Within HSE06@PBE, Al3In2Ga3N8 in P-4 is found to have a calculated bandgap of 2.76 eV.
Within DFT (PBEsol), the zinc(II) oxide(10-10) surface (5.7 Å thick film) is found to have a calculated bandgap of 1.30 eV. In experiments on bulk ZnO (wurtzite, P63mc), the band gap is 3.44 eV (single crystal, 10 K, photoluminescence).
Within DFT (PBEsol), the hcp aluminium(11-20) surface in P63/mmc (15.8 Å thick film) is found to have a calculated bandgap of 0.00 eV. As measured, bulk Al (Fm-3m) has a band gap of 0 eV (a metal, no gap).
the CdSrF4(11-20) surface in R-3m (5.9 Å thick film) was studied in DFT-LDA, where its calculated bandgap equals 3.94 eV.
The (0001) surface of hcp Pb in P63/mmc (11.7 Å film) was studied in optB88-vdW, where its calculated bandgap equals 0.00 eV. In the lab, bulk Pb (Fm-3m) shows a band gap of 0 eV (a metal, no gap).
Within DFT (PBE), RbGeCl3 in P21/m is found to have a calculated bandgap of 3.60 eV. When it is measured, the optical gap is 3.9 eV (powder, UV-visible absorption edge).
AlScYN3 in Imm2 was studied in hybrid DFT (HSE06), where its calculated bandgap equals 1.58 eV.
the nickel trialuminide(010) surface in Pnma (7.3 Å thick film) was studied in optB88-vdW, where its calculated bandgap equals 0.00 eV. Experimentally, bulk NiAl3 (Pnma) has a band gap of 0 eV (metallic, no gap).